How well do first-principles methods describe UFe6Ga6 (Immm)?

### Net moment
| source | value | notes |
|---|---|---|
| r²SCAN | 0.885 μB/atom | calculated |
| lab | 0.946 μB/atom | at 5 K, by magnetisation, on a single crystal |
| lab | 0.9462 μB | saturation moment per atom, 5 K, magnetization along the easy a axis |